Calculated properties

Task: estimate the DFT-PBEsol result for orthorhombic ordered Ta0.5Nb0.5 (Cmmm).
Answer: lattice constant a 3.271 angstrom, unit-cell edge length b 4.647 angstrom, lattice parameter c 4.631 angstrom, D_calc 12.92 g/cm3, avg. NN distance rNN 2.835 angstrom and minimum distance from Ta to its nearest neighbors 2.835 angstrom

Task: estimate the MACE-MPA-0+D3(BJ) (machine-learned potential) result for cubic TiNiGe (F-43m) (fixed TiNiSn cell).
Answer: Voigt–Reuss–Hill shear modulus 48.44 GPa, VRH-averaged elastic modulus E 119.8 GPa, c11 119.3 GPa, c12 54.24 GPa, c44 63.28 GPa and ν (Hill average) 0.237

Q: What does DFT-PBE give for wurtzite GaN (P63mc)?
A: The mean atomic volume is 12.1 A^3/atom.
Measurements on it find a volume of 11.52 Å³/atom (diffraction).

Q: What does LAK give for monoclinic Cd4SeSTe2 (Pm)?
A: The directional harmonic mean hole mass ⟨1/mh*⟩⁻¹ is 0.286 m_0.

Task: estimate the DFT-PBE result for c-BN.
Answer: mean atomic volume 6.0 A^3/atom
When it is measured, the volume is 5.91 Å³/atom (diffraction).

Q: What does DFT-PBEsol give for cubic Rb2KInF6 (Fm-3m) ((001) plane strained biaxially by +3.6%, remaining dimensions unchanged)?
A: The CBM effective mass is 0.56 m_0.

Q: What does HSEsol give for an isolated sheet of GeSe (uniaxial strain εxx = +4.8%, x ∥ shortest lattice vector) (remark: doubtful: the k-points may have missed a band edge, or a crossing of bands)?
A: The ionization potential (IP) is 4.66 eV.

Task: estimate the PBE+D3(BJ) result for trigonal Te.
Answer: calculated E_gap 0.00 eV
Experiment gives it a band gap of 0.33 eV (0 K).

Task: estimate the DFT-PBEsol result for tetragonal W2F5 (P4/mmm).
Answer: D_calc 6.224 g/cm3, avg. NN distance rNN 1.970 angstrom, lattice constant a 5.630 angstrom, lattice parameter c 3.895 angstrom and mean first-shell distance ⟨R⟩ for the W site 1.982 angstrom

Q: What does DFT-HSE06 give for an isolated sheet of CdMnCl4 (+2% in-plane uniaxial strain perpendicular to the shortest lattice vector, other dimensions fixed)?
A: The ionization potential (IP) is 7.81 eV.

Task: estimate the PET-MAD-S 1.6 (machine-learned potential) result for B11 TiCu (under 6 GPa pressure).
Answer: mean atomic volume 13.5 A^3/atom
In the lab, TiCu (P4/nmm) at ambient pressure shows a volume of 14.22 Å³/atom (diffraction).

Task: estimate the GFN1-xTB (tight binding) result for hexagonal ordered W0.25Mo0.75S2 (P-6m2) ((0001) plane strained biaxially by +2%, remaining dimensions unchanged) (remark: doubtful: it relaxed to a cell whose proportions differ from the given one's by over 8%).
Answer: CBM effective mass 0.81 m_0

Q: What does DFT-HSE06 give for rhombohedral SbAlSe2Te (R3m) (fixed SbScSe2Te cell)?
A: The calculated E_gap is 0.66 eV.

Q: What does r²SCAN+D3(BJ) give for trigonal HgZnSTe (P3m1) (remark: doubtful: it includes the strain energy of another functional's geometry)?
A: The ΔHf is -0.40 eV per atom.

Q: What does DFT-PBE give for fluorite CdF2 (biaxially strained by +1% in the (111) plane)?
A: The lattice constant a is 5.504 angstrom, the D_calc is 5.995 g/cm3, the avg. NN distance rNN is 2.352 angstrom, the minimum distance from Cd to its nearest neighbors is 2.352 angstrom, the longest Cd–X distance (X = first-shell neighbor) is 2.393 angstrom and the ε⊥ (normal to the (111) plane) is -1.352 %.
In experiments on unstrained CdF2 (Fm-3m), the density is 6.33 g/cm³ (298 K). In experiments on unstrained CdF2 (cubic, Fm-3m), a = 5.388 Å.

Task: estimate the DFT-PBE result for an isolated sheet of ordered W0.5Mo0.5S2 (biaxial in-plane strain ε = +2.25%).
Answer: conduction band minimum below the vacuum level 4.49 eV

Q: What does DFT-PBE give for orthorhombic Co3Ag3Ga2 (Pmmm)?
A: The mean atomic volume is 14.6 A^3/atom.

Task: estimate the DFT-PBEsol result for monoclinic ordered Sc0.75Al0.25N (C2/m) (remark: doubtful: it includes the strain energy of another functional's geometry).
Answer: ΔHf -1.84 eV per atom

Q: What does DFT-PBE give for orthorhombic CdGa2As2 (Cmmm)?
A: The electronic density of states near the Fermi level (within about 0.2 eV) is 0.374 states/eV per atom.

Task: estimate the DFT-PBEsol result for orthorhombic SnHgSeTe (Pmm2) (uniaxially strained by +3% along [010]).
Answer: mean atomic volume 27.5 A^3/atom

Q: What does DFT-PBEsol give for Sn3Si7 (I-4m2)?
A: The ΔHf is 0.12 eV per atom.

Task: estimate the DFT-PBEsol result for RbCdSb (P4/nmm) (+1.2% biaxial strain in the (001) plane).
Answer: mean atomic volume 33.4 A^3/atom

Q: What does MACE-MPA-0 (machine-learned potential) give for monoclinic GeSiN2O (Cm)?
A: The mean atomic volume is 13.1 A^3/atom.

Task: estimate the HSE06@PBE result for WZ InP (under 0.5 GPa pressure).
Answer: calculated lowest direct band-gap energy E_dir 1.189 eV
Experimentally, InP (P63mc) has a band gap of 1.42 eV (nanostructure, 300 K, photoluminescence).

Q: What does DFT-PBE give for hexagonal HfN (P63mc)?
A: The mean atomic volume is 14.9 A^3/atom.
As measured, HfN (Fm-3m) has a volume of 11.53 Å³/atom (diffraction).

Q: What does PET-MAD-S 1.6 (machine-learned potential) give for tetragonal SnP (remark: without LO-TO splitting)?
A: The maximum zone-center phonon frequency (no LO-TO splitting) is 271 cm^-1.

Task: estimate the DFT (LDA) result for tetragonal PbBe2Ge2 (P4/nmm) (uniaxially strained by +4.5% along [100]).
Answer: mean atomic volume 16.4 A^3/atom

Q: What does PET-MAD-S 1.6 (machine-learned potential) give for spinel ZnIn2O4 (Fd-3m) (+2.4% uniaxial strain along [001])?
A: The strain energy is 2.877 meV/atom and the axial stress under uniaxial loading (tensile positive) is 3.134 GPa.

Q: What does DFT-PBEsol give for tetragonal Sr2Fe2OS2F2 (I4/mmm) (spins antiparallel between neighbouring (101) planes)?
A: The total magnetic moment per atom is 0.00 μ_B/atom.

Q: What does Tersoff (force field) give for SiGe (Cm) (-1.6% biaxial strain in the (010) plane)?
A: The strain energy is 6.543 meV/atom and the average in-plane stress (tensile positive) is -3.166 GPa.

Q: What does DFT-PBEsol give for Si3Ge3N8 (Pm) (+1.5% biaxial strain in the (010) plane)?
A: The mean atomic volume is 11.8 A^3/atom.

Q: What does DFT-PBEsol give for trigonal AuPdSn2 (P-31m)?
A: The D_calc is 10.74 g/cm3, the avg. NN distance rNN is 2.769 angstrom, the lattice constant a is 7.197 angstrom, the lattice parameter c is 5.589 angstrom and the ⟨d⟩ from the Pd site to its 8 NNs is 2.777 angstrom.